Calculated properties

Crystal; Symmetry; Case; Method; Remark; Result; experiment
LaY2RhPd2Al3; Amm2; +3% uniaxial strain along [001]; OFR2; -; density of states within about 0.2 eV of the Fermi level 0.690 states/eV per atom; -
tetragonal zirconium monosulfide; P4/nmm; (110) biaxial strain, ε = +3%; HSE06; -; density of states within about 0.2 eV of the Fermi level 0.490 states/eV per atom; -
tetragonal Co4PtPd2Ni3; P4mm; -; PBEsol; -; "density of states within about 0.2 eV of the Fermi level 1.312 states/eV per atom; spin polarisation near the Fermi level -70.23 %; shear modulus (Hill average) 99.12 GPa; Young's modulus (Hill average) 259.9 GPa; elastic constant C11 401.4 GPa; elastic constant C12 110.9 GPa"; -
tetragonal TiCo3Al2; P4/mmm; -; LDA; -; "density of states within about 0.2 eV of the Fermi level 0.647 states/eV per atom; spin polarisation near the Fermi level 5.52 %; largest spin moment on one atom 0.205 μB"; -
cubic Pt7Al; Fm-3m; -; LDA; -; density of states within about 0.2 eV of the Fermi level 1.191 states/eV per atom; -
orthorhombic Zr2Co2Li; Immm; uniaxial strain ε = -3% along [010]; optB86b-vdW; doubtful: the average over energy may be far from the value at the Fermi level itself, and can even change the other way; density of states within about 0.2 eV of the Fermi level 0.830 states/eV per atom; -
tetragonal Hf2Sn; I4/mcm; -; OFR2; doubtful; density of states within about 0.2 eV of the Fermi level 0.343 states/eV per atom; -
tetragonal YGaSnSi; P4/mmm; biaxially strained by +3% in the (110) plane, cell otherwise fixed; SG4; -; "density of states within about 0.2 eV of the Fermi level 0.423 states/eV per atom; energy relative to the unstrained cell 17.75 meV/atom; mean in-plane stress, positive in tension 4.532 GPa"; -
rhombohedral Ag3Sn4; R-3m; lattice fixed to that of Ag3Al4; r²SCAN-L; doubtful: the k-mesh, or the interpolation on it, may be too coarse; density of states within about 0.2 eV of the Fermi level 0.313 states/eV per atom; -
tetragonal Ti4FeAu; P4/mmm; -; PBEsol+SOC; -; density of states within about 0.2 eV of the Fermi level 0.651 states/eV per atom; -
Ru2CoAl3; P4/mmm; -; LAK; -; density of states within about 0.2 eV of the Fermi level 0.595 states/eV per atom; -
CsCoCl3; P63/mmc; -; PBEsol; -; "density of states within about 0.2 eV of the Fermi level 0.867 states/eV per atom; spin polarisation near the Fermi level -98.33 %; largest spin moment on one atom 2.405 μB"; ordered moment 3.11 μB (for Co, extrapolated to 0 K, by neutron diffraction, on a single crystal)